First-principles data

* B2 CsCl: DFT-PBE (remark: without LO-TO splitting) top zone-centre optical mode 74 cm⁻¹; vs experiment: CsCl (Pm-3m): highest zone-centre phonon 101 cm⁻¹ (film, far-infrared transmission)
* scheelite WCaO₄: B3LYP (remark: without LO-TO splitting) top zone-centre optical mode 926 cm⁻¹; vs experiment: highest zone-centre phonon 912 cm⁻¹ (scheelite, quoted from earlier observation)
* ZB GaAs: DFT-r2SCAN (remark: without LO-TO splitting) top zone-centre optical mode 265 cm⁻¹; vs experiment: highest zone-centre phonon 268.2 cm⁻¹ (far-infrared ellipsometry)
* zircon-type ScPO₄ [I4₁/amd]: optB86b-vdW (remark: without LO-TO splitting) top zone-centre optical mode 1048 cm⁻¹
* beta-MnS [F4̄3m]: revTPSS (remark: without LO-TO splitting) top zone-centre optical mode 287 cm⁻¹; vs experiment: MnS (rock salt, Fm-3m): highest zone-centre phonon 185 cm⁻¹ (infrared reflectance)
* HgCl [I4/mmm]: r2SCAN+rVV10 (remark: without LO-TO splitting) top zone-centre optical mode 266 cm⁻¹; vs experiment: highest zone-centre phonon 279 cm⁻¹ (Raman and infrared spectroscopy)
* rock-salt EuTe: HSEsol (remark: without LO-TO splitting) top zone-centre optical mode 107 cm⁻¹; vs experiment: EuTe (Fm-3m): highest zone-centre phonon 109.5 cm⁻¹ (film, 5 K, far-infrared transmission)
* MoAg₂O₄ [Fd3̄m]: r2SCAN+D4 (remark: without LO-TO splitting) top zone-centre optical mode 869 cm⁻¹; vs experiment: highest zone-centre phonon 873 cm⁻¹ (powder, micro-Raman)
* KI [Fm3̄m]: revPBE (remark: without LO-TO splitting) top zone-centre optical mode 72 cm⁻¹; vs experiment: KI (Fm-3m): highest zone-centre phonon 101 cm⁻¹ (film, far-infrared transmission)
* hexagonal close-packed Mg: r2SCANh (remark: without LO-TO splitting) top zone-centre optical mode 274 cm⁻¹; vs experiment: highest zone-centre phonon 7.23 THz, or 241 cm⁻¹ (hcp, 290 K, Γ3+ mode, from force-constant fit to measured phonon data)
* rock-salt EuS [Fm3̄m]: RPBE (remark: without LO-TO splitting) top zone-centre optical mode 175 cm⁻¹; vs experiment: zone-centre TO phonon 186.5 cm⁻¹ (cubic, 2 K, IR measurement)
* Nb₃Br₈ [R3̄m]: PBEsol, harmonic, on the crystal relaxed again in that (remark: without LO-TO splitting) top zone-centre optical mode 310 cm⁻¹; vs experiment: highest zone-centre phonon 310 cm⁻¹ (300 K, polarized Raman scattering)
* YAG (Y3Al5O12) [Ia-3d]: HSEsol (remark: without LO-TO splitting) top zone-centre optical mode 883 cm⁻¹; vs experiment: highest zone-centre phonon 857 cm⁻¹ (garnet, powder, 300 K, Raman spectroscopy)
* wurtzite AlN [P63mc]: r2SCAN+rVV10 (remark: without LO-TO splitting) top zone-centre optical mode 742 cm⁻¹; vs experiment: AlN (F-43m): highest zone-centre phonon 646 cm⁻¹ (film, infrared spectroscopic ellipsometry)
* rock-salt NaI: vdW-DF3-opt2 (remark: without LO-TO splitting) top zone-centre optical mode 122 cm⁻¹; vs experiment: NaI (Fm-3m): highest zone-centre phonon 115 cm⁻¹ (film, far-infrared transmission)
* Ti2InC [P63/mmc]: revPBE (remark: without LO-TO splitting) top zone-centre optical mode 613 cm⁻¹